Computed values

Crystal  Symmetry  System  Method  Remark  Result  experimental value
hexagonal Mg₂AsTe₂  No. 194  -  DFT (PBEsol)  -  calculated band gap 0.00 eV  -
monoclinic NiFe₃O₆  No. 7  -  PBE+U  -  atomic volume 10.3 Å^3/atom  -
Fe2PtNi5  Cmmm  -  MACE-MPA-0 (machine-learned potential)  without LO-TO splitting  highest Γ-point phonon frequency 257 cm^-1  -
BaTiTe2H2  Pmm2  +1.5% biaxial strain in the (100) plane  DFT (PBE)  -  largest H–ligand distance in the first coordination shell 2.053 Å; relative change in the (100) interplanar spacing -0.719 %  -
trigonal Se (elemental selenium)  No. 152  under biaxial strain of +3% in the (0001) plane  DFT-LDA  -  hole effective mass m_h* harmonically averaged over directions 0.276 m0  unstrained Se (trigonal, P3121): hole mass 1.4 m_e (density-of-states)
rhombohedral Ni₉CrMoV  No. 160  -  DFT (PBE)  -  atomic volume 11.4 Å^3/atom  -
TaSiC2  Pm  -2.25% uniaxial strain along [001]  rev-vdW-DF2  -  density of states N(E) averaged over approximately E_F ± 0.4 eV 0.335 states/eV per atom  -
Nb4CrGe  P4/mcc  -  DFT (PBE)  -  atomic volume 17.2 Å^3/atom  -
monoclinic FeRb₃As₂O₈  No. 12  -  PBE+U  -  unit-cell parameter a 9.649 Å; b 5.694 Å; lattice constant c 8.366 Å; conventional-cell β 90.20 deg  -
AlBiFe2O6  R3  on the lattice of TiBiFe2O6  DFT (PBEsol)  -  magnetic moment per atom 1.00 μB per atom  -
half-Heusler BiNiSc  -  under biaxial strain of -0.8% in the (001) plane  SevenNet-0 (machine-learned potential)  without LO-TO splitting  highest Γ-point phonon frequency 187 cm^-1  -
hexagonal tungsten(IV) sulfide  -  under biaxial strain of -1.5% in the (0001) plane  rVV10  -  hole effective mass m_h* harmonically averaged over directions 0.743 m0; strain energy 7.386 meV per atom; average in-plane stress (tensile positive) -4.342 GPa  WS2 (single layer, P63/mmc): hole mass 0.39 m_e (monolayer, film, 300 K, parabolic fit of ARPES bands)
orthorhombic HfGeSi₂O₈  No. 47  under uniaxial strain of +2.4% in the [100] direction  DFT (PBE)  -  atomic volume 9.8 Å^3/atom  -
monoclinic NbTa₂Ge₃Si₃  No. 5  -  MS2  -  density of states N(E) averaged over approximately E_F ± 0.2 eV 0.363 states/eV per atom  -
hexagonal ReSTe  No. 187  8 GPa  PBE+D3(BJ)  -  density of states N(E) averaged over approximately E_F ± 0.2 eV 0.781 states/eV per atom  -
C40 vanadium disilicide  No. 181  uniaxially strained by -2.4% along [112̄0], zero transverse strain  r2SCAN meta-GGA  doubtful  strain energy 9.804 meV per atom  -
hexagonal Mo₂WNbSe₈  No. 187  -  DFT-LDA  -  density of states N(E) averaged over approximately E_F ± 0.4 eV 0.233 states/eV per atom  -
diamond-cubic Ge  Fd-3m  -  DFT (PBE)  -  incompressibility 59 GPa  bulk modulus 77 GPa (diamond structure, single crystal)
monoclinic Ta₃Ge₂Si₄  No. 5  under uniaxial strain of -1% in the [100] direction  PET-OMat-S (machine-learned potential)  -  atomic volume 15.2 Å^3/atom  -
GeSi5N8  Pm  -3% biaxial strain in the (010) plane  r2SCAN meta-GGA  -  atomic volume 10.2 Å^3/atom  -
orthorhombic Nb₂O₅ (diniobium pentoxide)  No. 59  under uniaxial strain of -1% in the [001] direction  DFT (PBEsol)  without LO-TO splitting  highest Γ-point phonon frequency 965 cm^-1  unstrained Nb2O5 (H, P2/m): highest zone-centre phonon 995 cm⁻¹ (298 K)
trigonal WSSe  No. 156  -  DFT (PBEsol)  -  calculated band gap 0.74 eV  WSSe (P3m1): optical gap 1.89 eV (film, 1 layer, 4 K, reflectance contrast and photoluminescence)
orthorhombic Sn₂SSe  No. 31  1.5 GPa  PBE0@PBE  -  calculated smallest direct gap 1.710 eV  -
trigonal Al₃As₂Sb  No. 156  -  DFT (PBEsol)  doubtful  total (electronic + ionic) dielectric constant 12.4  -